| compound | symmetry | case | expt. | theory | remark | result |
|---|---|---|---|---|---|---|
| Al2Ca2ScSe6 | C2, monoclinic | - | - | r2SCAN meta-GGA | - | mean nearest-neighbour (NN) distance of scandium for a coordination number of 6 2.715 Å; mean nearest-neighbour (NN) distance of aluminum for a coordination number of 6 2.636 Å |
| HfNb2N | P4/nmm | (101) surface, 9.3 Å film | - | optB88-vdW | - | WF 4.12 eV |
| HfTa3C4 | Cmmm | neutral Ta vacancy (site 1 of 2), 32-atom cell | - | HSE06 hybrid DFT | - | density of states within about 0.4 eV of the Fermi energy 0.179 states/eV per atom |
| VW | P4/nmm | (110) surface, 8.7 Å film | - | DFT (PBEsol) | - | surface energy per unit area 3.19 J/m² |
| Co3SiTi2(10-10) surface | P63/mmc, hexagonal | 8.3 Å thin film | - | SOGGA | - | calculated E_g 0.00 eV |
| O4SnSr2 | P42/ncm, tetragonal | vanadium atom occupying a Sn lattice site, substitution level 1/4 | - | HSE06 hybrid DFT | - | calculated gap between the highest occupied and lowest unoccupied levels 3.050 eV; net spin magnetisation per cell 1 μ_B; largest local magnetic moment (spin contribution) 0.975 μ_B |
| Pd2Ni | I4/mmm | (001) surface, 16.3 Å film | - | r2SCAN meta-GGA | doubtful: it includes the strain energy of another functional's geometry | surface energy per unit area 1.59 J/m² |
| CuK2NbSe4 | Fddd, orthorhombic | - | - | DFT (PBEsol) | - | mean atomic volume 28.1 Å3/atom |
| Ba4Mg3 | I4/mmm, tetragonal | - | - | SG4 | - | density of states within about 0.4 eV of the Fermi energy 1.060 states/eV per atom |
| Al5BaInSr4 | P-6m2, hexagonal | Sn atom occupying an Al lattice site (3-fold site), substitution level 1/20 | - | DFT-LDA | - | density of states within about 0.4 eV of the Fermi energy 0.590 states/eV per atom |
| MgMo4Ir5 | P4/mmm | - | - | SevenNet-l3i5 (machine-learned potential) | - | mean atomic volume 15.3 Å3/atom |
| Co6NiTi | Fm-3m, cubic | - | - | DFT-LDA | - | density of states within about 0.4 eV of the Fermi energy 1.309 states/eV per atom; spin polarization near E_F -41.04 %; largest local magnetic moment (spin contribution) 1.300 μ_B |
| Co4Hf3Si6Zr3 | Amm2, orthorhombic | Ni atom occupying a Co lattice site (site 2 of 2), substitution level 1/12 | - | r2SCAN-L | - | density of states within about 0.4 eV of the Fermi energy 0.723 states/eV per atom |
| Fe3Hf4Mn(110) surface | P4/mmm, tetragonal | 4.4 Å thin film | - | DFT (PBEsol) | - | surface energy per unit area 2.26 J/m² |
| rock-salt CdO | - | Lu atom occupying a Cd lattice site, doped with 25% lutetium | - | r2SCAN meta-GGA | doubtful | change in cell volume per atom 3.535 % |
| Al3Ge2Mg3Pt(10-10) surface | P-62m, hexagonal | 5.8 Å thin film | - | HSE06 hybrid DFT | doubtful: it includes the strain energy of another functional's geometry | surface energy per unit area 1.05 J/m² |
| C2Nb2Ti | C2/c, monoclinic | P atom occupying a C lattice site, substitution level 1/12 | - | HSE06 hybrid DFT | - | density of states within about 0.4 eV of the Fermi energy 0.428 states/eV per atom |
| Sc2RhZn | Fm-3m | (110) surface, 9.2 Å film | - | DFT (PBEsol) | - | WF 3.61 eV |
| AsClSe | - | two-dimensional crystal | - | PBEsol+D3(BJ) | doubtful | EA 4.22 eV |
| Pt2SiSr | P6222, hexagonal | - | - | PET-OMAD-S (machine-learned potential) | - | formation energy -0.98 eV/atom |
| FeNi5P | P4/mmm, tetragonal | Co atom occupying a Fe lattice site, substitution level 1/4 | - | r2SCAN meta-GGA | - | substitutional energy 0.53 eV |
| Ti3TaC2N2 | R-3m | - | - | HISS | - | density of states within about 0.4 eV of the Fermi energy 0.280 states/eV per atom |
| In2LiPt | Fm-3m, cubic | neutral Li monovacancy, 32-site supercell, all Δμ = 0 relative to the elemental phases | - | r2SCAN meta-GGA | doubtful | energy of formation 0.37 eV |
| Mg2RhZr | F-43m, cubic | - | - | DFT-LDA | - | density of states within about 0.4 eV of the Fermi energy 0.860 states/eV per atom |
| Ca2PtLi | Cm | - | - | HSE06 hybrid DFT | - | density of states within about 0.4 eV of the Fermi energy 0.455 states/eV per atom |
| Rb2MnHgCl6 | Fm-3m | (100) surface, 14.4 Å film | - | HISS | not the ground state; doubtful: it includes the strain energy of another functional's geometry | surface energy per unit area 0.21 J/m² |
| MnPt6Zn5(010) surface | Cmmm, orthorhombic | 18.1 Å thin film | - | r2SCAN meta-GGA | not the ground state | calculated E_g 0.00 eV |
| ordered HfS1.2Se0.8 | C2/m, monoclinic | - | HfS1.2Se0.8 (alloy, CdI2-type layered hexagonal, P-3m1): band gap = 1.66 eV (300 K, optical absorption) | r2SCAN+D3(BJ)-ATM+SOC | - | calculated max. energy gap near E_F 1.009 eV; calculated gap between the highest occupied and lowest unoccupied levels 1.009 eV |
| C3GeSi8 | Pmm2, orthorhombic | neutral Si monovacancy (site 2 of 5), 48-site supercell, all Δμ = 0 relative to the elemental phases | - | r2SCAN meta-GGA | - | energy of formation 1.02 eV |
| Al2AsGa4P4Sb | Cmmm, orthorhombic | - | - | SevenNet-l3i5 (machine-learned potential) | - | mean atomic volume 18.1 Å3/atom |
| β-GaS | - | Ni atom occupying a S lattice site, substitution level 1/16 | - | r2SCAN+rVV10 | - | a-axis length 3.572 Å; lattice parameter c 14.84 Å; ⟨d_NN⟩ (dopant site, 3-fold coordination) 2.380 Å; change in cell volume per atom -4.817 % |
| Cu2Pd5Sb(100) surface | I4/mmm, tetragonal | 4.0 Å thin film | - | r2SCAN meta-GGA | - | WF 4.72 eV |